As measured, unstrained CaF2 (fluorite, Fm-3m) has a highest zone-centre phonon of 323 cm⁻¹ (single crystal, 300 K, Raman spectroscopy). When CaF2 [Fm-3m] (+1.5% uniaxial strain along [001]) is calculated with DFT (PBEsol) (remark: without LO-TO splitting), the ω_max(Γ) is 321 1/cm. In the lab, Mg2Sn (antifluorite, Fm-3m) at ambient pressure shows a highest zone-centre phonon of 221 cm⁻¹ (ceramic, 300 K, Raman spectroscopy). When antifluorite dimagnesium stannide [Fm-3m, #225] (at 2 GPa) is calculated with MACE-MPA-0 (machine-learned potential) (remark: without LO-TO splitting), the ω_max(Γ) is 214 1/cm. We ran DFT (r2SCAN) on hexagonal vanadium diboride (+0.75% uniaxial strain along [11-20]) (remark: without LO-TO splitting) and found that its ω_max(Γ) is 931 1/cm. When beta-LiAg [Pm-3m, #221] is calculated with DFT (r2SCAN) (remark: without LO-TO splitting), the ω_max(Γ) is 322 1/cm. We ran DFT (PBEsol) on NbAgCuAl [P4mm, #99] (remark: without LO-TO splitting) and found that its ω_max(Γ) is 327 1/cm. We ran DFT (PBEsol) on full-Heusler HfRh2In (remark: without LO-TO splitting) and found that its ω_max(Γ) is 182 1/cm. When Al2NP [R-3m, #166] is calculated with DFT-LDA (remark: without LO-TO splitting), the ω_max(Γ) is 500 1/cm. When dihafnium silicide (Hf2Si) [I4/mcm, #140] is calculated with DFT (PBEsol) (remark: without LO-TO splitting), the ω_max(Γ) is 355 1/cm. We ran DFT (PBEsol) on MgAgBi [F-43m, #216] (remark: without LO-TO splitting) and found that its ω_max(Γ) is 163 1/cm. We ran DFT (PBEsol) on L12 Pt3Ag (remark: without LO-TO splitting) and found that its ω_max(Γ) is 205 1/cm. We ran MEAM (force field) on rock-salt TiN [Fm-3m] (remark: without LO-TO splitting) and found that its ω_max(Γ) is 545 1/cm. When TaAlN2 [P3m1, #156] is calculated with DFT (PBEsol) (remark: without LO-TO splitting), the ω_max(Γ) is 677 1/cm. When NbWCo6 [P-6m2, #187] is calculated with DFT (PBEsol) (remark: without LO-TO splitting), the ω_max(Γ) is 312 1/cm. We ran PET-OMat-S (machine-learned potential) on ordered Sc0.5In0.5N [I-42d, #122] (remark: without LO-TO splitting) and found that its ω_max(Γ) is 587 1/cm. When Li2CuP [P6_3/mmc, #194] is calculated with DFT (PBEsol) (remark: without LO-TO splitting), the ω_max(Γ) is 453 1/cm. When TaMo [Pm-3m] is calculated with DFT (PBEsol) (remark: without LO-TO splitting), the ω_max(Γ) is 229 1/cm.